Within r2SCAN+U, Ho2CrO5 in Pnma is found to have a formation energy of -3.32 eV per atom.

Within optB86b-vdW, rhombohedral GaBiO₃ in R3c, No. 161 is found to have a formation energy of -1.64 eV per atom.

Cu2HgO4 in I41/a (no spin) was studied in r2SCAN+rVV10, where its formation energy equals -0.62 eV per atom.

triclinic HfCuO₃ in P1̄, No. 2 was studied in DFT (r2SCAN), where its formation energy equals -2.53 eV per atom.

Within r2SCAN+rVV10, ScAg3GaBi3 in P3m1 is found to have a formation energy of -0.16 eV per atom.

Within r2SCAN+rVV10, monoclinic Sc₂Co₂Se₅ in Cm, No. 8 is found to have a formation energy of -1.20 eV per atom.

tetragonal MoFrO₃F in P4₁, No. 76 was studied in r2SCAN+rVV10, where its formation energy equals -2.46 eV per atom.

orthorhombic OsVSi in Pnma, No. 62 was studied in DFT (r2SCAN), where its formation energy equals -0.47 eV per atom.

Within DFT (r2SCAN), MgSi5 in P21/m is found to have a formation energy of 0.01 eV per atom.

Within hybrid DFT (HSE06), Li2FeP4O12 in Pc is found to have a formation energy of -2.29 eV per atom.

Within DFT (r2SCAN), orthorhombic InBiO₃ in Pna2₁, No. 33 is found to have a formation energy of -1.54 eV per atom.

CsCl-type PtSc was studied in DFT (r2SCAN), where its formation energy equals -1.30 eV per atom. In experiments on it, the formation enthalpy is -209.6 kJ/mol.

Within DFT (r2SCAN), Ni2Pd9InSe2 in P4/mmm is found to have a formation energy of -0.23 eV per atom.

Within DFT (r2SCAN), orthorhombic AlAg₂F₆ in Pnnn, No. 48 is found to have a formation energy of -2.38 eV per atom.

Within r2SCAN+rVV10, monoclinic MoAl₂GaTe₆ in C2/m, No. 12 is found to have a formation energy of -0.34 eV per atom.

Within r2SCAN+rVV10, BiPtTiO6 in P21212 is found to have a formation energy of -1.71 eV per atom.